Computed values

| Formula | Symmetry | System | expt. | Functional | Remark | Result |
|---|---|---|---|---|---|---|
| Ga2Al2SbAs3 | #42 | +5.4% shear, axes [001] and [010] | - | WC | - | calculated minimum direct band gap 0.543 eV |
| In2Ga3Al3N8 | Pm | -1% biaxial strain in the (001) plane | - | HSE06@PBE | - | calculated bandgap 2.23 eV |
| MnFe3Ni12 | #123 | +1.6% equibiaxial strain in (001), other strain components zero | - | DFT-PBEsol | - | DOS within ~0.4 eV of E_F 0.849 states/eV per atom; spin polarization P close to the Fermi level -41.23 %; largest local magnetic moment (spin contribution) 3.215 Bohr magnetons; energy difference ΔE with respect to the unstrained lattice 7.896 meV atom⁻¹; average in-plane stress (σ_xx + σ_yy)/2 (tensile > 0) 7.112 GPa |
| Ga3AlAs4 | #25 | -2% isotropic strain within the (100) plane | Ga0.75Al0.25As (alloy, F-43m): band gap 1.81 eV (film, 300 K, direct, reflectivity) | DFT-PBE | - | calculated minimum direct band gap 0.603 eV |
| cubic CaZrO3 | Pm-3m | started as Cmmm | CaZrO3 (Pnma): formation enthalpy -1767 kJ/mol (298 K, Kubaschewski's thermochemical tables) | vdW-DF-cx | doubtful: it includes the strain energy of another functional's geometry | ΔE_f -3.37 eV/atom |
| PbCdS2 | P4/mmm | - | - | DFT-PBEsol | - | density 7.000 g/cc; mean nearest-neighbor separation 2.828 Å; a 4.011 Å; lattice parameter c 5.657 Å; ⟨d⟩ from the Pb site to its 6 NNs 2.834 Å |
| SnGeO4 | Cmmm | +2.4% uniaxial strain along [010], other dimensions held | - | PET-OMat-S (machine-learned potential) | - | lowest ω_opt(Γ) (< 0 if imaginary) 69.47 cm⁻¹ |
| rhombohedral perovskite LaGaO3 | - | R3c before relaxation | - | DFT (r2SCAN) | doubtful: it includes the strain energy of another functional's geometry | ΔE (vs. R-3c phase) -0.01 meV atom⁻¹ |
| AlSc6InN8 | #12 | - | - | SevenNet-0 (machine-learned potential) | without LO-TO splitting | highest optical phonon frequency at Γ 613 cm⁻¹ |
| Si2GeC | #115 | uniaxially strained by +1.6% along [110], zero transverse strain | - | rSCAN | - | DOS within ~0.2 eV of E_F 0.168 states/eV per atom; ⟨v_F⟩ 4.767 10⁵ m/s |
| Ga2PAs | #156 | - | Ga2PAs (alloy, F-43m): band gap 2.0 eV (300 K) | HSE06@PBE | - | calculated bandgap 1.62 eV |
| K2TaBiO6 | P4/mmm | - | - | MACE-MPA-0 (machine-learned potential) | - | lowest ω_opt(Γ) (< 0 if imaginary) -154.2 cm⁻¹ |
| EuPbSiO4 | #19 | - | - | PBE+U | - | largest local magnetic moment (spin contribution) 6.730 Bohr magnetons |
| TaNbO5 | #26 | -2.25% equibiaxial strain in (001), other strain components zero | - | PBE0@PBE | doubtful: a control may not isolate what it is meant to, or may not be quite as described | calculated minimum direct band gap 5.415 eV |
| CdPbO3 | #155 | - | - | DFT-PBE | - | atomic volume 14.8 Å^3/atom |
| Hf3WSi8 | #38 | - | - | PET-OMat-S (machine-learned potential) | - | lowest ω_opt(Γ) (< 0 if imaginary) 71.31 cm⁻¹ |
| PdCo2 | #194 | - | - | DFT-PBE | - | DOS within ~0.2 eV of E_F 1.239 states/eV per atom; spin polarization P close to the Fermi level -79.68 %; largest local magnetic moment (spin contribution) 1.927 Bohr magnetons |
| Co3Ru2Si10 | #139 | - | - | SCAN | - | DOS within ~0.4 eV of E_F 0.381 states/eV per atom |
| SnLaSbTe4 | - | sheet | - | PBEsol+SOC | - | calculated minimum direct band gap 0.358 eV |
| ZrTiSi2 | P21/m | +1.6% biaxial strain in the (001) plane | - | vdW-DF-C09 | - | DOS within ~0.2 eV of E_F 0.303 states/eV per atom |
| Co2GaAl | #123 | +1% isotropic strain within the (110) plane | - | RPBE | - | atomic volume 12.2 Å^3/atom |
| NdInOS | P4/nmm | - | - | MACE-MPA-0 (machine-learned potential) | - | atomic volume 20.9 Å^3/atom |
| PtPdMn2 | #99 | - | - | DFT-PBE | not the ground state | density 11.98 g/cc; a 2.840 Å; ⟨d⟩ from the Mn site to its 12 NNs 2.686 Å |
| CoPdSi2 | #4 | +1% isotropic strain within the (100) plane | - | DFT (r2SCAN) | - | DOS within ~0.2 eV of E_F 0.405 states/eV per atom; energy difference ΔE with respect to the unstrained lattice 1.649 meV atom⁻¹; average in-plane stress (σ_xx + σ_yy)/2 (tensile > 0) 2.175 GPa |
| ScGaS3 | P3m1 | at 0.5 GPa | - | r²SCAN+rVV10 | - | atomic volume 21.1 Å^3/atom |
| YScInN3 | #107 | - | - | GW (G0W0 from PBEsol) | - | calculated bandgap 1.50 eV |
| SnCSi6 | P-42m | +2.25% uniaxial strain along [001] | - | rSCAN | - | energy difference ΔE with respect to the unstrained lattice 3.409 meV atom⁻¹; uniaxial stress σ (positive in tension) 2.775 GPa |
| B6Al2P7As | #156 | - | - | PET-OMAD-S (machine-learned potential) | - | atomic volume 13.5 Å^3/atom |
| Fe5Co4Ni | Cmmm | +0.8% biaxial strain in the (001) plane | - | DFT-PBEsol | - | atomic volume 11.0 Å^3/atom |
| PtSbF | P3m1 | at 2 GPa | - | hybrid DFT (HSE06) | - | calculated bandgap 0.00 eV |
| MnTe | P63/mmc | - | - | PBE+rVV10L | doubtful | DOS within ~0.2 eV of E_F 0.371 states/eV per atom |
| HfTi4C2N3 | Imm2 | +1% biaxial strain in the (001) plane | - | DFT-PBE | - | a 3.118 Å; unit-cell edge length b 4.383 Å; lattice parameter c 15.33 Å; density 6.912 g/cc; mean nearest-neighbor separation 2.154 Å; shortest Ti–neighbor distance in the first coordination shell 2.116 Å |